Calculations on Mg3 Mn18 Sn7 (space group #146) with GGA-PBE yield a lattice constant a of 11.53 Å and a lattice parameter c of 11.43 Å.
Calculations on C2 Ta1 V1 (space group #10) with MACE-MPA-0 (machine-learned potential) yield a formation enthalpy of -0.5 eV/atom.
With GGA-PBE, we obtain for Al1 Ga3 In1 N5 (space group #160) a m<sub>h</sub>* (harmonic average over directions) of 0.513 m0.
With DFT-LDA, we obtain for Cl2 I1 Na1 (space group #166) (remark: without LO-TO splitting) a highest Γ-point phonon frequency of 263 cm-1.
With r²SCAN, we obtain for NiAgAl2 (space group R3m) (remark: doubtful) an electronic DOS in a window of about ±0.2 eV centered on the Fermi energy of 0.414 states/eV per atom.
With GGA-PBE, we obtain for Ti5HfCN5 (space group Cm) (+0.5% uniaxial strain along [100]) a cell volume per atom of 10 Å³/atom.
With GGA-PBE, we obtain for rock-salt YP (space group Fm-3m) an electronic DOS in a window of about ±0.2 eV centered on the Fermi energy of 0.106 states/eV per atom.
With PET-OMat-S (machine-learned potential), we obtain for Cd2Hg2S3Se (space group P3m1) (+1% biaxial strain in the (10-10) plane) (remark: without LO-TO splitting) a highest Γ-point phonon frequency of 267 cm-1.
Calculations on Pb2SnTiO6 (space group R3m) (-0.8% uniaxial strain along [0001]) with GGA-PBE yield a ⟨ε<sub>⊥</sub>⟩ of 0.155 %.
Calculations on Ba1 Cl1 H1 (space group #194) with r²SCAN yield a softest optical mode frequency at q = 0 (negative if unstable) of 68.22 cm-1.
With PET-MAD-S 1.6 (machine-learned potential), we obtain for Mg3Pb5S7Se (space group R3m) a G<sub>H</sub> of 32.83 GPa, a modulus of elasticity (Hill average) of 83.51 GPa, a second-order elastic constant C<sub>11</sub> of 92.85 GPa, a second-order elastic constant C<sub>12</sub> of 39.31 GPa, a second-order elastic constant C<sub>13</sub> of 44.27 GPa and a second-order elastic constant C<sub>33</sub> of 110.4 GPa.
Calculations on Cl3 Ge2 Mg2 N3 (space group #146) (+3.6% biaxial strain in the (10-10) plane, other dimensions held) with GGA-PBEsol yield a CBM effective mass of 0.34 m0.
With WC, we obtain for Ba2 O6 Ti1 Zr1 (space group #25) (-0.75% uniaxial strain along [001]) a theoretical minimum direct band gap of 2.657 eV.
With MS2, we obtain for N5 Nb3 Ta2 (space group #166) an electronic DOS in a window of about ±0.2 eV centered on the Fermi energy of 0.433 states/eV per atom.
With r²SCAN+rVV10, we obtain for Hf2 O9 Pb3 Zr1 (space group #164) a CBM effective mass of 0.29 m0.
With GGA-PBE, we obtain for rock-salt HfC (-1% biaxial strain in the (001) plane) a softest optical mode frequency at q = 0 (negative if unstable) of 410.6 cm-1.
Calculations on β-SrSi<sub>2</sub> (space group #141) with r²SCAN yield an electronic DOS in a window of about ±0.2 eV centered on the Fermi energy of 0.260 states/eV per atom.
Calculations on LiLu4AlSe8 (space group F-43m) with GGA-PBE (remark: doubtful: it includes the strain energy of another functional's geometry) yield a formation enthalpy of -1.6 eV/atom.
With r²SCAN, we obtain for Mo1 S2 Se2 Sn1 (space group #8) (remark: doubtful: it includes the strain energy of another functional's geometry) a formation enthalpy of -0.3 eV/atom.
With PET-OMat-S (machine-learned potential), we obtain for Cd4 S1 Se1 Te2 (space group #6) (+3% biaxial strain in the (001) plane) a softest optical mode frequency at q = 0 (negative if unstable) of 29.66 cm-1.
With EAM (force field), we obtain for Co2 Cu1 Ni2 (space group #166) (-1.5% biaxial strain in the (0001) plane) an E(ε) − E(0) of 6.016 meV atom⁻¹ and a mean biaxial stress (tension positive) of -5.979 GPa.
Calculations on Co1 Ni1 Ru1 Si6 (space group #156) with GGA-PBEsol yield a lattice constant a of 3.822 Å, a lattice parameter c of 9.517 Å, a crystallographic density D<sub>x</sub> of 5.340 g/cm3, an average nearest-neighbor distance ⟨d<sub>NN</sub>⟩ of 2.315 Å, a minimum distance from Co to its nearest neighbors of 2.257 Å and a first-shell Co bond distance (max.) of 2.343 Å.
With GGA-PBE, we obtain for T1-phase NaNbO<sub>3</sub> (remark: doubtful: it includes the strain energy of another functional's geometry) a formation enthalpy of -2.5 eV/atom. Experiment gives NaNbO3 (Pbcm) a formation enthalpy of -2.7277 eV/atom (298 K).
With GGA-PBEsol, we obtain for Si5Ge3 (space group P-43m) (-1% biaxial strain in the (110) plane) a theoretical minimum direct band gap of 0.253 eV.
Calculations on C5 Ta3 W2 (space group #139) with PET-OMAD-S (machine-learned potential) yield a softest optical mode frequency at q = 0 (negative if unstable) of -33.12 cm-1.
With r²SCAN, we obtain for Ba2 O6 Sc1 Ta1 (space group #123) (-2.4% biaxial strain in the (001) plane) a total (electronic + ionic) dielectric constant of 62.
With HSE06@PBE, we obtain for In2 O3 (space group #62) a theoretical band gap of 0.6 eV. In experiments on In2 O3 (Ia-3), the band gap is 2.8 eV (indirect).
With GGA-PBE, we obtain for Co1 Ge1 Pt3 Si3 (space group #6) (-1% biaxial strain in the (010) plane) a lattice constant a of 5.453 Å, a lattice constant b of 3.610 Å, a lattice parameter c of 5.945 Å, a crystallographic density D<sub>x</sub> of 11.37 g/cm3, an average nearest-neighbor distance ⟨d<sub>NN</sub>⟩ of 2.382 Å and a minimum distance from Ge to its nearest neighbors of 2.369 Å.
With SevenNet-0 (machine-learned potential), we obtain for wurtzite CdTe (space group P63mc) (remark: without LO-TO splitting) a highest Γ-point phonon frequency of 128 cm-1. Experiment gives CdTe (F-43m) a highest zone-centre phonon of 141 cm⁻¹ (Raman scattering).
With MACE-MPA-0 (machine-learned potential), we obtain for Cd1 Sn1 Te2 (space group #99) (remark: doubtful: it includes the strain energy of another functional's geometry) a formation enthalpy of -0.1 eV/atom.
With SevenNet-0 (machine-learned potential), we obtain for MoWS2Se2 (space group P-6m2) (remark: doubtful: it includes the strain energy of another functional's geometry) a formation enthalpy of -0.8 eV/atom.
Calculations on ZrS2 (space group P-3m1) (-0.5% biaxial strain in the (0001) plane) with TASK yield a CBM effective mass of 0.61 m0.